Computed values

Ti3Ta3C4Si2 (space group P3m1), +1.6% biaxial strain in the (0001) plane, other dimensions held
functional: GGA-PBE
electronic DOS in a window of about ±0.4 eV centered on the Fermi energy: 0.389 states/eV per atom
energy relative to the unstrained structure: 9.232 meV per atom
half-trace of the in-plane stress tensor (compression negative): 7.098 GPa

HfFe6Ge6 (space group P6/mmm, hexagonal)
functional: TPSS
electronic DOS in a window of about ±0.4 eV centered on the Fermi energy: 0.741 states/eV per atom
degree of spin polarisation around E_F: -15.97 %
maximum site-projected spin moment: 2.031 μB
observed: ordered moment = 1.9 μB (for Fe, powder neutron diffraction at low temperature)

WAsI (space group Pm)
functional: rev-vdW-DF2
electronic DOS in a window of about ±0.4 eV centered on the Fermi energy: 0.515 states/eV per atom

Mg3Ru2 (space group P4132)
functional: GGA-PBE
electronic DOS in a window of about ±0.4 eV centered on the Fermi energy: 0.527 states/eV per atom